formula; symmetry; measured; method; volume [Å³/atom]
B19 TiPt; -; TiPt (Pm-3m): volume = 16.26 Å³/atom (diffraction); PET-MAD-S 1.6 (machine-learned potential); 15.4
Ba2Sr2PbTe5; Amm2; -; r²SCAN; 39.8
CaAg3Ga3; P21/m; -; GGA-PBEsol; 18.3
YInSe2; R-3m; -; PET-OMAD-S (machine-learned potential); 27.2